DFT results

formula & symmetry & case & theory & remark & result & experiment \\
\hline
Mg3SSeTe & P3m1, No. 156 & - & PET-OMat-S (machine-learned potential) & - & lowest optical phonon at the zone centre (negative if imaginary) 24.75 cm⁻¹ & - \\
MnAuAl$_4$ & I422, No. 97 & +0.75% [001] uniaxial strain & GGA-PBE & - & net magnetic moment 0.4 μB/atom & - \\
ZrPtCo$_2$Si$_4$ & Pm, No. 6 & P = 8 GPa & GGA-PBEsol & - & density 8.217 g/cm³; mean distance to the nearest neighbour 2.303 Å; mean distance from the Co site to its first shell of neighbours 2.409 Å & - \\
Ba$_2$FeNbO$_6$ & P4/mmm, No. 123 & +1.5% isotropic strain within the (001) plane & GGA-PBEsol & - & lattice constant a 4.053 Å; lattice constant c 8.141 Å; density 6.450 g/cm³; mean distance to the nearest neighbour 2.150 Å; shortest distance from O to its first shell of neighbours 1.950 Å; longest distance from O to its first shell of neighbours 2.121 Å & - \\
MnFeTi$_4$O$_8$ & F-43m, No. 216 & - & PET-OMat-S (machine-learned potential) & - & volume 12 Å³/atom & - \\
SrFeNSe$_2$ & P4/mmm, No. 123 & - & r²SCAN & - & net magnetic moment 0.2 μB/atom & - \\
Cu$_3$CoN & R3m, No. 160 & - & LDA & doubtful: it includes the strain energy of another functional's geometry & formation energy 0.4 eV/atom & - \\
orthorhombic ZnSiN$_2$ & - & +1.5% [100] uniaxial strain & GGA-PBE & - & mean electron effective mass 0.32 m_e & - \\
ordered Cd$_{0.5}$Zn$_{0.5}$Te & Pmm2, No. 25 & +1.5% isotropic strain within the (001) plane & GGA-PBE & - & volume 33 Å³/atom & - \\
Ti2CuAl & Pmmm & - & GGA-PBE & - & density of states within about 0.2 eV of the Fermi level 0.956 states/eV per atom; mean Fermi velocity 3.157 10⁵ m/s & - \\
SnPtS4 & C2/m & +3% uniaxial strain along [001] & PBE+D3(BJ) & - & hole mass (harmonic mean over directions) 0.714 m_e; energy relative to the unstrained cell 7.549 meV/atom; uniaxial stress, positive in tension 3.921 GPa & - \\
Sn$_3$N$_4$ & I-43d, No. 220 & - & GGA-PBE & - & volume 15 Å³/atom & - \\
L12 Fe$_3$Ga & Pm-3m, No. 221 & ferromagnetic & PW91 & - & calculated band gap 0.0 eV & - \\
MoSSe & - & 2D sheet & r²SCAN & doubtful & ionization energy 6.2 eV & - \\
moissanite-6H (SiC) & - & input structure: variant 2 in space group P63mc & GGA-PBEsol & - & volume 10 Å³/atom & volume 10.36 Å³/atom (6-layer polytype, diffraction) \\
Re2MoS5Se & - & sheet & HSE06@PBE & doubtful & electron affinity 4.2 eV & - \\
Mn$_2$Pt$_3$Ni$_3$ & Pmmm, No. 47 & - & GGA-PBEsol & - & density of states within about 0.2 eV of the Fermi level 0.954 states/eV per atom; spin polarisation near the Fermi level 16.47 %; largest spin moment on one atom 3.310 μB & - \\
Hf$_5$Al$_2$C$_3$ & R-3m, No. 166 & - & SevenNet-l3i5 (machine-learned potential) & - & volume 16 Å³/atom & - \\
EuGeN$_2$ & P3m1, No. 156 & with the lattice vectors of EuSnN$_2$ & r²SCAN+rVV10 & - & mean Fermi velocity 1.388 10⁵ m/s; largest spin moment on one atom 6.301 μB & - \\
Si$_3$C & P3m1, No. 156 & - & GGA-PBEsol & - & volume 15 Å³/atom & - \\
α-MnTe & - & ε$_{biax}$ = -3% in the (0001) plane, all other strains zero & GGA-PBEsol & doubtful & density of states within about 0.2 eV of the Fermi level 0.230 states/eV per atom & - \\
K2MnS2 & Ibam & - & GGA-PBE & not the ground state & largest spin moment on one atom 4.061 μB & ordered moment 2.279 μB (orthorhombic K2MnS2 type, single crystal, for Mn, 4 K, single-crystal neutron diffraction) \\
TiAl & P2/m, No. 10 & - & r²SCAN & - & density of states within about 0.2 eV of the Fermi level 0.650 states/eV per atom & - \\
SrEu & Cmmm, No. 65 & +3% [010]/[001] shear strain & r²SCAN & - & density of states within about 0.4 eV of the Fermi level 1.481 states/eV per atom; largest spin moment on one atom 7.296 μB & - \\